PdNiSn4 [P4/mmm] / r²SCAN+SOC / volume 21.4 Å3/atom
V2Ru3Ir3 [P-6m2] / r2SCAN meta-GGA / density of states within about 0.2 eV of the Fermi energy 1.105 states/eV per atom
rock-salt magnesium selenide [Fm-3m], uniaxially strained by -3% along [111], zero transverse strain / HSE06 hybrid DFT / lowest optical-branch frequency at the BZ center (negative for an imaginary mode) 199.5 cm^-1
ordered Mg0.25Zn0.75Se [Pm], with the lattice vectors of MgZn3S4 / HSE06 hybrid DFT / calculated Eg (direct) 3.247 eV
Rb3Bi3Te2SSe3 [Cm] / optB88-vdW / electron band mass 0.18 m₀
CrZnAl2 [I-4m2] / DFT (PBEsol) / ΔEf -0.08 eV/atom
NaSe [R3m], on the lattice of NaS / HSE06 hybrid DFT / calculated bandgap 1.32 eV
orthorhombic calcium metagermanate perovskite, -2.25% (100) biaxial strain, out-of-plane dimension fixed / evGW0@PBEsol / calculated Eg (direct) 5.210 eV
AlInGa2S4Se2 [P1], +2.4% uniaxial strain along [010], other dimensions held / MACE-MPA-0 (machine-learned potential) / strain energy per atom 2.291 meV per atom / longitudinal stress in uniaxial tension (+) or compression (−) 1.195 GPa
InGaB2N4 [I-42m] / DFT-LDA / average ε∞ 6.236 / isotropically averaged refractive index n(λ → ∞) 2.497 / linear birefringence (e-ray index minus o-ray index) 0.109
Sc6Sn2O [Fm-3m] / revTPSS / density of states within about 0.2 eV of the Fermi energy 1.264 states/eV per atom
In5N2As3 [I-4m2] / DFT-LDA (remark: doubtful: it includes the strain energy of another functional's geometry) / ΔEf -0.05 eV/atom
Cd5S2SeTe2 [C2/m] / SOGGA / density of states within about 0.2 eV of the Fermi energy 0.172 states/eV per atom
H2GaCl5 [P1] / rVV10 / lowest optical-branch frequency at the BZ center (negative for an imaginary mode) 49.84 cm^-1
MgZn3S2SeTe [Pm] / vdW-DF3-opt1 / electron band mass 0.13 m₀
bronze-phase titania, uniaxially strained by +1% along [010], zero transverse strain / DFT (PBEsol) / strain energy per atom 1.199 meV per atom / longitudinal stress in uniaxial tension (+) or compression (−) 3.220 GPa
CaGeF6 [Fm-3m] / PET-MAD-S 1.6+D3(BJ) (machine-learned potential) / lowest optical-branch frequency at the BZ center (negative for an imaginary mode) -46.08 cm^-1
CaCdGa3 [I-4m2] / DFT (PBEsol) / volume 20.5 Å3/atom
Pd2Au [I4/mmm] / PET-OMat-S (machine-learned potential) / lowest optical-branch frequency at the BZ center (negative for an imaginary mode) 89.17 cm^-1
Bi2SO6 [Ccce] / DFT (PBEsol) / volume 13.2 Å3/atom
calcium acetylide [P4_2/mnm] / BEEF-vdW / volume 17.6 Å3/atom; vs expt.: CaC2 (P-1): volume 16.32 Å³/atom (diffraction)
ordered Ga0.4Al0.6As [Imm2] / PET-OMAD-S (machine-learned potential) / modulus of rigidity (Hill average) 36.59 GPa / Hill-averaged Young's modulus 92.60 GPa / Poisson's ratio (Hill) 0.265 / Vickers hardness predicted by an empirical model 5.525 GPa / polycrystalline longitudinal sound velocity 5.147 km s⁻¹ / polycrystalline shear wave velocity 2.908 km s⁻¹
Ni3Sn2Pb [R32] / r2SCAN meta-GGA / density of states within about 0.4 eV of the Fermi energy 0.503 states/eV per atom
LaLu3N2Se2F2 [Cm], +0.5% biaxial strain in the (010) plane / DD-r²SCANH+SOC / calculated bandgap 2.94 eV
ordered In0.5Ga0.5As [R-3m] / PET-OMat-S (machine-learned potential) / ΔEf -0.14 eV/atom
BeCdSn2As4 [I-42m] / MGGAC (remark: doubtful) / electron band mass 0.17 m₀
Ti8Fe2ZnCd [I4/mmm], -0.75% uniaxial strain along [001] / DFT (PBEsol) / lowest optical-branch frequency at the BZ center (negative for an imaginary mode) 106.8 cm^-1
MgAu3B [Amm2], on the lattice of MgRh3B / SCAN / density of states within about 0.2 eV of the Fermi energy 0.431 states/eV per atom
In4AlP4As [Imm2], +3% biaxial strain in the (010) plane / DFT (PBEsol) / strain energy per atom 17.90 meV per atom / ⟨σ∥⟩ (tension positive) 3.753 GPa
CoNiAl2 [Cm], with the lattice vectors of PtNiAl2 / r2SCAN meta-GGA / ⟨dNN⟩ 2.539 Å / average distance from the Co site to its 13 nearest neighbors 2.728 Å
LaRu2Cu2C [P4/mmm] / PET-OMAD-S (machine-learned potential) / incompressibility 165 GPa
InGa3Al4Sb8 [R3m] / MVS / calculated bandgap 1.35 eV